delta-GaSe (P63mc) (+2% strain along [1-100], no Poisson relaxation) was studied in r2SCAN+D3(BJ), where its mean distance to the closest neighbouring atom equals 2.448 Å, its shortest Se nearest-neighbour distance equals 2.463 Å and its maximum distance from Se to its first-shell neighbors equals 2.476 Å. Within r2SCAN+D3(BJ), ZrHfS3Se (Cm) is found to have a lowest zone-centre optic mode frequency (negative when imaginary) of 63.31 cm-1. Within PET-OMAD-S (machine-learned potential), Li6Cl2I3Br (P1) is found to have a volume of 26.2 Å^3/atom. Within DFT (LDA), InAgPdCo (Pmmm) (+3% shear, axes [001] and [010]) (remark: doubtful: it relaxed to a cell whose proportions differ from the given one's by over 8%) is found to have a magnetic moment of 0.21 Bohr magnetons per atom. Within DFT-PBEsol, MgCaBa (I4mm) is found to have a C13 of 14.80 GPa, a C33 of 23.06 GPa, a C44 of 15.92 GPa, a Drude ħω_p (rms average over x, y and z) of 3.141 eV, a Drude ħω_p (ab-plane component) of 3.223 eV and a Drude ħω_p (c-axis component) of 2.971 eV. Within SevenNet-0 (machine-learned potential), AuCs5O2Se (P4/mmm) is found to have an E_f of -1.04 eV atom⁻¹. Bi2Te2O7 (C2/m) was studied in DFT (LDA), where its reciprocal of the direction-averaged inverse hole effective mass equals 1.285 m₀. Within r2SCAN+rVV10, FeB-type MnB (Pnma) is found to have an average DOS within approximately ±0.2 eV of the Fermi level of 0.213 states/eV per atom, a spin polarisation in the vicinity of the Fermi level of -20.92 % and a largest local spin magnetic moment μ_spin of 2.224 μ_B. Within DFT-r2SCAN, Fe2CoGe (P4/mmm) (+0.5% biaxial strain in the (100) plane) is found to have an average DOS within approximately ±0.2 eV of the Fermi level of 0.628 states/eV per atom, an avg. Fermi velocity vF of 4.305 10⁵ m/s, a spin polarisation in the vicinity of the Fermi level of -45.57 %, a largest local spin magnetic moment μ_spin of 2.912 μ_B, a strain energy per atom of 0.375 meV atom⁻¹ and an average in-plane normal stress (+ tensile, − compressive) of 0.932 GPa. Within DFT-PBEsol, In2GaBBi2Sb2 (Pmm2) (remark: without LO-TO splitting) is found to have a highest optical phonon frequency at Γ of 485 cm-1. Within PET-OMat-S (machine-learned potential), CdZnHg2STe3 (Amm2) (-0.8% biaxial strain in the (001) plane) is found to have a strain energy per atom of 0.532 meV atom⁻¹ and an average in-plane normal stress (+ tensile, − compressive) of -0.334 GPa. GaAl3InCuO8 (R3m) (under biaxial strain of -1.5% in the (0001) plane, other dimensions fixed) was studied in mBEEF, where its calculated Eg^dir equals 0.338 eV. Within DFT (LDA), Zn2SiO4 (P-3m1) is found to have a calculated Eg^dir of 2.570 eV. Experimentally, Zn2SiO4 (willemite, R-3) has a band gap of 5.4 eV. Within PBEsol+D3, Mg2Ge2P3Sb (C2) is found to have a reciprocal of the direction-averaged inverse hole effective mass of 0.206 m₀. VCu3S3Se (R3m) (-0.75% uniaxial strain parallel to [11-20]) was studied in DFT-PBEsol (remark: without LO-TO splitting), where its highest optical phonon frequency at Γ equals 444 cm-1. Within DFT-HSE06, CrB-type NbB (biaxially strained by +1.6% in the (001) plane) is found to have a calculated electronic band gap of 0.00 eV. As measured, unstrained NbB (Cmcm) has a band gap of 0 eV (a metal, no gap).